Formula	Space group	Case	measured	Theory	Result
TiB	Pnma	(001) surface, 9.1 Å film	-	PBEsol	electron work function 3.72 eV
rock-salt YN	Fm-3m	(110) surface, 6.9 Å film	bulk YN (Fm-3m): smallest direct gap = 1.45 eV (powder, optical absorption edge)	PBEsol	calculated minimum direct band gap 1.030 eV
ordered In0.5Al1.5O3	R3	-	-	SevenNet-l3i5 (machine-learned potential)	elastic stiffness constant C44 94.51 GPa
Pd4LaSrAs4	C2/m	(010) slab, 8.6 Å film	-	PET-OMat-S (machine-learned potential)	γ_surf 0.73 J/m2